Computed values

Crystal & Space group & System & Theory & Remark & Vacuum work function [eV] & experiment \\
\hline
1T-niobium(IV) selenide & - & free-standing 2D crystal, 2-layer-thick film & DFT (LDA) & - & 5.27 & NbSe2 (P63/mmc): work function 5.9 eV \\
TaNbP2 & Imm2 & (100) surface, 6.6 Å film & DFT (PBE) & - & 4.41 & - \\
W2MoSi6 & C2/m & (100) surface, 3.9 Å film & DFT (PBEsol) & - & 4.76 & - \\
C2 Ta1 V1(11-20) surface & R-3m & 7.7 Å slab & BLYP & - & 3.52 & - \\
AlB2P2As & Imm2 & (010) surface, 6.9 Å film & DFT (PBEsol) & - & 4.83 & - \\
S4 Se2 W3 & - & Sb at the Se position (SbSe) in a sheet, 12.5% Sb-doped & DFT (PBEsol) & doubtful & 5.67 & - \\
C1 Hf2 N3 V2(010) surface & C2/m & 4.6 Å slab & DFT (LDA) & - & 3.65 & - \\
α-elemental bismuth(11-20) surface & - & 13.6 Å slab & PBE+D3(BJ) & - & 4.04 & Bi (R-3m): work function 4.4 eV (average over several experimental determinations) \\
Si3C & - & (11-20) film, about 8 Å thick, with Sn for the outermost Si & DFT (PBEsol) & - & 4.12 & - \\
Fe1 Pd1 Si2(001) surface & P21 & 14.0 Å slab & DFT (r2SCAN) & doubtful & 4.65 & - \\
Pt4 S4 Se3 Te1 & - & Ga at the Pt position (GaPt) (next to 3 S and 3 Se) in a sheet, 25% Ga-doped & DFT (r2SCAN) & doubtful & 6.48 & - \\
Al2 C1 N1 Ti2(010) surface & Imm2 & 8.3 Å slab & DFT (PBE) & - & 3.81 & - \\
Ge1 Pd1 Pt1 Si1(010) surface & Pmc21 & 6.2 Å slab & vdW-DF-cx & - & 4.75 & - \\
Hf1 Se1 Te1 & - & free-standing 2D crystal & DFT (LDA) & - & 5.07 & - \\
GeSe2 (germanium(IV) selenide) & P-3m1 & free-standing 2D crystal, 1 layer thick & RPBE+SOC & - & 5.42 & - \\
Ti2AgCu & P4mm & (110) surface, 4.5 Å film & r²SCAN+SOC & - & 4.23 & - \\